Computed values

We ran r²SCAN+rVV10 on CaZr2N3 in #71 and found that its volume is 12.6 Å³/atom.
Experiment gives MoS2 (R3m) a volume of 17.61 Å³/atom (diffraction). When 3R-molybdenum disulfide is calculated with rev-vdW-DF2, the volume is 17.9 Å³/atom.
We ran DFT-r2SCAN on La7Cu8RhO16 in #2 and found that its volume is 17.1 Å³/atom.
We ran r²SCAN+rVV10 on Rb2Ba4O5 in #164 and found that its volume is 22.5 Å³/atom.
When LiCo3Ga4 in #229 is calculated with r²SCAN+rVV10, the volume is 11.8 Å³/atom.
We ran DFT-r2SCAN on Sc2Zr2GeS8 in #14 and found that its volume is 23.0 Å³/atom.
When Zn4In3Ga3As6Te4 in #7 is calculated with r²SCAN+rVV10, the volume is 26.3 Å³/atom.
We ran DFT-r2SCAN on Sr3LaAl8 in #160 and found that its volume is 23.1 Å³/atom.
When RbYPt4 in #166 is calculated with DFT-PBEsol, the volume is 19.3 Å³/atom.
We ran DFT-r2SCAN on NiIrSb2 in #164 and found that its volume is 18.4 Å³/atom.
In experiments on NdTaO4 (C2/c), the volume is 13.12 Å³/atom (diffraction). We ran DFT-r2SCAN on NdTaO4 in P2/c and found that its volume is 13.2 Å³/atom.
When CuAl3Si2O10 in #29 is calculated with DFT-r2SCAN, the volume is 10.6 Å³/atom.